Simulation summary

[r²SCAN+rVV10] CeRb2S3 (021) surface (space group #12): surface energy = 0.5 J/m2
[HSE06] CuGaO2 (space group P-4m2): calculated least direct gap = 0.54 eV, calculated band gap with spin-orbit coupling = 0.49 eV [experiment: CuGaO2 (phase not stated): optical gap 3.6 eV (direct absorption edge, at F and L points); CuGaO2 (Pna21): band gap 1.47 eV (powder, diffuse reflectance absorption edge)]
[r²SCAN] Re5W3Zr4 (02-21) surface (space group #166): work function = 3.0 eV
[r²SCAN+rVV10] LiReO2F4 (space group P-421m), (110) surface: surface energy = 0.2 J/m2
[r²SCAN] Y2GeWO8 (space group #119): density = 5.64 g/cm³, energy above competing phases = 78 meV/atom, cohesive energy = 6.46 eV/atom
[r²SCAN] V3O7 (space group #139): bulk modulus = 172 GPa
[r²SCAN] ThBe4N4 (space group #141), neutral N-site vacancy (VN): change of the net moment by a vacancy = 0.00 μB
[r²SCAN+rVV10] RbCsC2O4 (space group #14): magnetic moment = 0.0 μB/atom
[r²SCAN] TaGaN2 (space group #194): volume = 10 Å³/atom
[HSE06] Lu2Si2O7 (space group #227): calculated band gap = 7.0 eV [experiment: Lu2Si2O7 (C2/m): optical gap 7.15 eV (10 K, exciton peak in synchrotron VUV luminescence excitation)]
[r²SCAN+rVV10] ordered TlBr0.25Cl0.75 (110) surface (space group #229): surface energy = 0.3 J/m2
[r²SCAN+U] Mo2FeO4 (space group #141): bulk modulus = 147 GPa
[r²SCAN] B20 FeSi (111) surface: surface energy = 2.2 J/m2
[r²SCAN] Ti4GaO3 (space group #8): volume = 12 Å³/atom
[r²SCAN] Ag3Ga2As3O12 (space group #230): formation energy = -1.3 eV/atom
[r²SCAN] Au4Ba (space group #194): magnetic moment = 0.0 μB/atom
[HSE06] As4S29 (space group #1): calculated least direct gap = 3.31 eV
[r²SCAN] Al4Cu9Sr (space group #161): volume = 14 Å³/atom
[r²SCAN] Ru2Ir2Si3As (space group P21/c), (20-1) surface: work function = 4.9 eV
[r²SCAN] Ta4Zr5C5N4 (space group #166): formation energy = -1.2 eV/atom
[r²SCAN] Pd3IrSb4 (10-10) surface (space group #164): work function = 4.7 eV
[r²SCAN] ZrMgAs2 (10-10) surface (space group #186): surface energy = 0.8 J/m2
[G0W0 from r²SCAN] Ti3SnO8 (space group P2): calculated band gap by G0W0 = 4.19 eV
[r²SCAN+rVV10] Pd2Ag4Sn (space group Cmmm), (010) surface: work function = 4.2 eV
[r²SCAN+U] Ru3CsO6 (space group #11): shear modulus = 22 GPa, Young's modulus = 57 GPa
[r²SCAN+U+rVV10] CuGeO3 (100) surface (space group #12): surface energy = 0.2 J/m2
[r²SCAN] Y15AuTi15MoO56 (space group R-3m): volume = 12 Å³/atom
[r²SCAN] chalcopyrite LiInTe2 (space group I-42d), (110) surface: surface energy = 0.3 J/m2
[r²SCAN] WBe3N4 (space group #31): shear modulus = 116 GPa, Young's modulus = 290 GPa
[HSE06] Cs2Mg2S3O12 (space group #198): calculated least direct gap = 7.91 eV
[r²SCAN+rVV10] GaRhBa2 (0001) surface (space group #160): surface energy = 0.3 J/m2
[r²SCAN] Pd8Fe (space group #139): bulk modulus = 186 GPa